DFT results

According to DFT-PBEsol, Ni4PdPt3 [I4/mmm] (remark: without LO-TO splitting) has a highest phonon wavenumber at q = 0 (without LO–TO splitting) of 269 cm⁻¹.
At the DFT-PBEsol level, GeSb2Se2Te2 [R-3m] (+2% biaxial strain in the (10-10) plane, other dimensions held) (remark: without LO-TO splitting) shows a highest phonon wavenumber at q = 0 (without LO–TO splitting) of 170 cm⁻¹.
According to DFT-PBEsol, Na3H2F [P-3m1] (remark: without LO-TO splitting) has a highest phonon wavenumber at q = 0 (without LO–TO splitting) of 907 cm⁻¹.
At the MACE-MPA-0 (machine-learned potential) level, CuHg2InSe4 [Cm] (remark: without LO-TO splitting) shows a highest phonon wavenumber at q = 0 (without LO–TO splitting) of 183 cm⁻¹.
According to DFT (LDA), Ba2AgP [R3m] (remark: without LO-TO splitting) has a highest phonon wavenumber at q = 0 (without LO–TO splitting) of 211 cm⁻¹.
According to MACE-MPA-0 (machine-learned potential), MgSn2Te3 [P-3m1] (remark: without LO-TO splitting) has a highest phonon wavenumber at q = 0 (without LO–TO splitting) of 194 cm⁻¹.
According to DFT-PBEsol, orthorhombic barium disilicide (uniaxial [010] strain of -3%) (remark: without LO-TO splitting) has a highest phonon wavenumber at q = 0 (without LO–TO splitting) of 488 cm⁻¹. Experimentally, BaSi2 (orthorhombic, Pnma) has a highest zone-centre phonon of 486 cm⁻¹ (film, Raman microscopy).
According to DFT (LDA), CoW [Pm-3m] (on the lattice of CoFe) (remark: doubtful: the cells may be in different spin or electronic states, so their differences needn't come from the stated change; without LO-TO splitting) has a highest phonon wavenumber at q = 0 (without LO–TO splitting) of 205 cm⁻¹.
At the DFT-HSE06 level, YCuMo2O8 [P-1] (remark: without LO-TO splitting) shows a highest phonon wavenumber at q = 0 (without LO–TO splitting) of 930 cm⁻¹.
At the DFT-HSE06 level, epsilon1-Cu3Ge [Pmmn] (+3% biaxial strain in the (010) plane) (remark: without LO-TO splitting) shows a highest phonon wavenumber at q = 0 (without LO–TO splitting) of 200 cm⁻¹.
At the SevenNet-0 (machine-learned potential) level, Cd4Hg2S3TeSe2 [Cm] (-1.2% biaxial strain in the (001) plane) (remark: without LO-TO splitting) shows a highest phonon wavenumber at q = 0 (without LO–TO splitting) of 264 cm⁻¹.
At the r²SCAN+D4 level, SrCaNCl [P63mc] (remark: without LO-TO splitting) shows a highest phonon wavenumber at q = 0 (without LO–TO splitting) of 493 cm⁻¹.
According to PBEsol+D3, magnesium peroxide (MgO2) [Pa-3] (remark: without LO-TO splitting) has a highest phonon wavenumber at q = 0 (without LO–TO splitting) of 897 cm⁻¹.
According to MACE-MPA-0 (machine-learned potential), LuCuO2 [R-3m] (-1% biaxial strain in the (10-10) plane) (remark: without LO-TO splitting) has a highest phonon wavenumber at q = 0 (without LO–TO splitting) of 642 cm⁻¹.
At the PBEsol+U level, ScRbO2 [P6_3/mmc] (remark: without LO-TO splitting) shows a highest phonon wavenumber at q = 0 (without LO–TO splitting) of 590 cm⁻¹.
At the DFT-HSE06 level, Ti3Pt2Al [P4/mmm] (remark: without LO-TO splitting) shows a highest phonon wavenumber at q = 0 (without LO–TO splitting) of 325 cm⁻¹.